Compound  Symmetry  Case  Method  Remark  Calculated electronic band gap [eV]  lab value
Mo2SSe3  -  sheet, uniaxially strained in-plane by +2%, normal to a shortest lattice vector  HSEsol  -  2.04  -
Zn3HgS4  P3m1, no. 156  -  SCAN  -  1.22  -
zinc-blende BN  -  +1.5% isotropic strain within the (111) plane  GW (G0W0@PBE)  -  5.97  unstrained BN (cubic, F-43m): band gap = 6.4 eV
CsLuS2  P63/mmc  -  TPSS  -  2.24  -
CsHgSb  P6_3/mmc, no. 194  -  r²SCAN  -  0.00  -
La3ReO8  Cmcm, no. 63  +1% [100] uniaxial strain, lateral dimensions fixed  GGA-PBEsol  -  1.83  -
TcNBr  P-6m2, no. 187  -  LDA  -  0.00  -
TiVSi4  P2/c, no. 13  +2% [100] uniaxial strain, lateral dimensions fixed  LDA  -  0.00  -
ZnCdTe2  P3m1  -2.25% uniaxial strain along [11-20]  HSE06@PBE  -  1.25  -
CsAg2Cl3  Cmcm  -  r²SCAN  -  2.81  -
AlB3N2P2  Imm2, no. 44  -  PBE+D3  -  1.03  -
TaVSe5  I4mm  at 1 GPa  rev-vdW-DF2  -  0.00  -
rock-salt CsCl  Fm-3m, no. 225  +1% uniaxial deformation along [111]  GGA-PBEsol  -  4.87  unstrained CsCl (CsCl type, Pm-3m): band gap = 8.3 eV (mostly low-temperature values)
VZrC2  P4/nmm  -  r²SCAN  -  0.00  -
InGa2N3  Cm  -  PBE0@PBE  -  2.20  -
InHgB2C2  P-3m1, no. 164  at the lattice parameters of LiHgB2C2  rVV10  -  0.00  -
TaNbN2  Amm2, no. 38  -  LAK  -  0.00  -
wolframite-type ScNbO4  -  ε_biax = +2% in the (001) plane, all other strains zero  rSCAN  -  3.67  unstrained ScNbO4 (monoclinic wolframite-type, P2/c): band gap = 4.8 eV (powder, UV-vis diffuse reflectance)
wurtzite BP  P6_3mc, no. 186  -2% isotropic strain within the (0001) plane  PBEsol+D3(BJ)  -  0.61  unstrained BP (sphalerite): band gap = 2.1 eV (298 K, approximate)
TiO2  Pnma, no. 62  +3% isotropic strain within the (010) plane  SCAN  -  3.50  unstrained TiO2 (phase not stated): band gap = 3.0 eV (298 K)
SrCaHf2O6  P4/mmm, no. 123  -  GW (G0W0@PBE)  -  5.38  -
NaYZr2O6  Amm2, no. 38  relaxed from the Cm phase  HSE06@PBE  -  4.94  -
Nb3VC2  P3m1, no. 156  +3.6% shear deformation between [0001] and [11-20]  GGA-PBE  -  0.00  -
MgMnSSe  R3m, no. 160  -  HSE  not the ground state  2.01  -
WTeMoO9  Amm2, no. 38  -  GGA-PBE  -  1.07  -
HfSiC2  R3m, no. 160  -  r²SCAN0  -  2.91  -
Re2AlB2  Cmmm, no. 65  at the lattice parameters of Mn2AlB2  GGA-PBEsol  -  0.00  -
CdZnO2  R3m, no. 160  +2% uniaxial deformation along [0001]  GGA-PBEsol  -  0.00  -
Zn3STe2  Cm, no. 8  -1.5% isotropic strain within the (010) plane  PBE+D3  -  0.82  -
chalcopyrite CuGaTe2  -  ε_biax = +1.6% in the (001) plane, all other strains zero  PBE0  -  1.58  unstrained CuGaTe2 (chalcopyrite, I-42d): band gap = 1.18 eV
FeNiB2  Amm2  +2% uniaxial strain along [010], other dimensions held  GGA-PBEsol  -  0.00  -
Cu2Ta2P3Cl3  Amm2, no. 38  -  GGA-PBEsol  -  0.00  -